Simulation summary

1. GaVC2 (#186): PBEsol average volume per atom 12.0 Å³/atom
2. (11-20) MgCd2PAs surface (#156), thickness t = 6.3 Å: PBEsol specific surface energy 0.72 J/m²
3. SnPbSi6 (R3m), (11-20) surface, 12.3 Å film: PBE specific surface energy 0.76 J/m²
4. ZrNb3Si2C6 (#156): PBE mean density of states in a window of roughly ±0.4 eV centred on EF 0.292 states/eV per atom
5. Pd6Si2Ge (P3), neutral Pd vacancy (4-fold site), 27-atom cell: PBEsol average nearest-neighbor outward relaxation at the defect site -0.080 Å, maximum host-atom displacement 0.233 Å
6. RuNi (#12): LDA average volume per atom 11.7 Å³/atom
7. hafnium pentatelluride (HfTe5) (#63), point defect V_Hf⁰, 36-atom simulation cell, Te-rich chemical potentials: SevenNet-0+D3(BJ) (machine-learned potential) energy of formation 0.83 eV
8. (11-20) Si3Ge2Sn surface (#156), 4.1 Å layer with hydrogen surface passivation: PBE electron affinity 3.00 eV
9. VReSi4, (100) surface slab, ~8 Å slab cut parallel to the {001} planes of the tetragonal parent structure: PBEsol workfunction 4.50 eV
10. (110) PbSn4Se5 surface (#139), thickness t = 6.0 Å: r2SCAN+rVV10 (remark: doubtful: it includes the strain energy of another functional's geometry) specific surface energy 0.23 J/m²
11. (100) MgTaNbO6 surface (#113), thickness t = 9.5 Å: PBEsol electron affinity 5.11 eV
12. Si3GeN4O2 (#1): PBE formation energy referenced to the Cmc21 phases of Ge2N2O and Si2N2O 2.665 meV atom⁻¹
13. Li2Fe2CS (#99), point defect As_C, on 1 of 4 sublattice sites: SevenNet-0 (machine-learned potential) (remark: doubtful: it relaxed to a cell whose proportions differ from the given one's by over 8%) ΔE_sub -1.78 eV
14. ordered Sc0.75In0.25N (#12): PBE average volume per atom 11.9 Å³/atom
15. tetragonal TlInSe2 (I4/mcm): MACE-MPA-0 (machine-learned potential) average volume per atom 30.2 Å³/atom; vs measured: volume = 27.90 Å³/atom (diffraction)
16. TaWMo3P5 (#156), point defect As_P (site 4 of 5), on 1 of 20 sublattice sites: PBE mean density of states in a window of roughly ±0.4 eV centred on EF 0.400 states/eV per atom
17. Ta3Nb2Si4C (#44): optB88-vdW mean density of states in a window of roughly ±0.4 eV centred on EF 0.633 states/eV per atom
18. ordered In0.4Al0.6P (#44): PBEsol lowest optical-branch frequency at the BZ center (negative for an imaginary mode) 63.99 cm^-1, relative permittivity εr (electronic contribution, averaged over directions) 9.285
19. Fe3PtPd2 (P4/mmm): PBEsol (remark: doubtful: it includes the strain energy of another functional's geometry) formation energy per atom -0.09 eV per atom
20. (100) ordered PbS0.8Se0.2 surface (#12), thickness t = 12.3 Å: PBE IP 4.79 eV
21. ordered Sc0.625Al0.375N (#35), point defect Sc_Al⁰ (site 1 of 2), 32-atom supercell, referenced to the pure elements: PET-OMat-S (machine-learned potential) energy of formation -1.46 eV
22. (110) rock salt barium telluride surface, thickness t = 19.7 Å: PBEsol electron affinity 2.79 eV; vs measured: BaTe (cubic, Fm-3m): electron affinity = 1.43 eV (298 K)
23. Rb2SnO2 (P212121), (100) surface, 8.8 Å film: r2SCAN+D3(BJ) specific surface energy 0.36 J/m²
24. Ga3Al2AsSb4 (Cm), (010) surface, 4.3 Å film: rev-vdW-DF2 IP 4.98 eV
25. ordered ZnS0.5Se0.5 (#160), point defect V_S⁰, 28-atom supercell, referenced to the pure elements: PBEsol energy of formation 3.74 eV
26. FePtNi (Imm2): EAM (force field) bulk modulus K 193 GPa
27. WMoCuAl5 (#123): PBE mean density of states in a window of roughly ±0.4 eV centred on EF 0.158 states/eV per atom
28. AuAlO2 (R-3m), (11-20) surface, 7.2 Å film: PBE theoretical band gap 0.73 eV
29. WSeTe (#186), atomically thin sheet, 1 layer thick: rVV10 theoretical band gap 1.31 eV
30. (001) rock salt silver chloride surface, thickness t = 13.6 Å: HSE03 electron affinity 3.90 eV; vs measured: AgCl (Fm-3m): electron affinity = 3 eV
31. ZrScHg6 (P-6m2, No. 187), neutral Sc on the Hg site (site 1 of 2), 24-atom simulation cell, with respect to the elemental phases: r2SCAN energy of formation -0.47 eV
32. AlB2P3 (#119): r2SCAN (remark: doubtful) electron effective mass m* 0.34 m_e